First-principles data

MN15-L run on Ca2Cd3Se4Te (Cm) finished: calculated band-gap energy = 1.26 eV
HSE run on Pb3O4 (P2_1/c) finished: calculated band-gap energy = 2.72 eV [lab value: Pb3O4 (red lead, P42/mbc): band gap 2.14 eV]
HSE run on Cd4Se3Te (Cm) finished: calculated band-gap energy = 1.35 eV
vdW-DF3-opt1 run on Hf2NbV5S12 (P1), +1.2% biaxial strain in the (001) plane finished: calculated band-gap energy = 0.47 eV
HSE run on NaLuO2 (P6_3/mmc) finished: calculated band-gap energy = 5.29 eV
HSE run on Cu2HgTiSSe3 (Cm) finished: calculated band-gap energy = 0.98 eV
HSE run on NaBeBi (P63/mmc) finished: calculated band-gap energy = 1.29 eV
HSEsol+SOC run on TaV3CN (Cm) finished: calculated band-gap energy = 0.00 eV
GAM run on SrScSb (P4/nmm) finished: calculated band-gap energy = 0.00 eV
HSE run on MoVP (P-62m) finished: calculated band-gap energy = 0.00 eV
r2SCANh run on GeSi7 (P3m1), -1.5% biaxial strain in the (10-10) plane finished: calculated band-gap energy = 0.75 eV
r²SCAN run on GePb8C (R3m) finished: calculated band-gap energy = 0.00 eV
LDA (VWN) run on Mg3HfZr2N6 (C2/m) finished: calculated band-gap energy = 1.01 eV
r2SCANh run on Ba2SeTe (R-3m), on the lattice of Pb2SeTe finished: calculated band-gap energy = 1.86 eV
r²SCAN run on Ga4Se3S5 (P1), -2.4% biaxial strain in the (001) plane finished: calculated band-gap energy = 1.27 eV
HSE12 run on B3AlP3As (Amm2) finished: calculated band-gap energy = 0.81 eV
HISS run on Ga3AlN3As (R3m), on the lattice of Ga3AlN3P finished: calculated band-gap energy = 0.78 eV
HSE run on Cs2KInCl6 (R-3) finished: calculated band-gap energy = 5.08 eV
GGA-PBEsol run on LuScS2O6ClF (Pm) finished: calculated band-gap energy = 3.35 eV
HISS+SOC run on Sb6S3Se2Te4 (Cm) finished: calculated band-gap energy = 0.29 eV
HSE run on Ba4PBr5 (Immm) finished: calculated band-gap energy = 2.31 eV
rVV10 run on SbS2 (C2/m) finished: calculated band-gap energy = 0.74 eV
HSE run on Hf2VSi2Ge (Cmmm) finished: calculated band-gap energy = 0.00 eV
rVV10 run on Ca4ClF3At4 (I-42m) finished: calculated band-gap energy = 2.81 eV
MVS run on MgMn2P2 (P-3m1) finished: calculated band-gap energy = 0.00 eV
GW (G0W0@r2SCAN) run on Cd4HgTe5 (Imm2) finished: calculated band-gap energy = 1.11 eV [lab value: Cd4HgTe5 (alloy, F-43m): band gap 1.05 eV (300 K, optical transmission)]
HSE run on ordered Cs0.5K0.5F (R-3m) finished: calculated band-gap energy = 7.61 eV
DFT-LDA run on CdAlSbSe (R3m), -3.6% biaxial strain in the (0001) plane finished: calculated band-gap energy = 0.21 eV
HSE run on ordered BaGaTa0.5Nb0.5O5 (P-1), +2.4% biaxial strain in the (001) plane, other dimensions held finished: calculated band-gap energy = 4.52 eV
HSE run on CsCuC2 (P4/mmm) finished: calculated band-gap energy = 2.92 eV
HSE run on Mo7Ir (I4/mmm) finished: calculated band-gap energy = 0.00 eV
HSE run on MgTe (R3m), +1% biaxial strain in the (0001) plane, other dimensions held finished: calculated band-gap energy = 3.14 eV [lab value: unstrained MgTe (F-43m): band gap 3.67 eV (2 K)]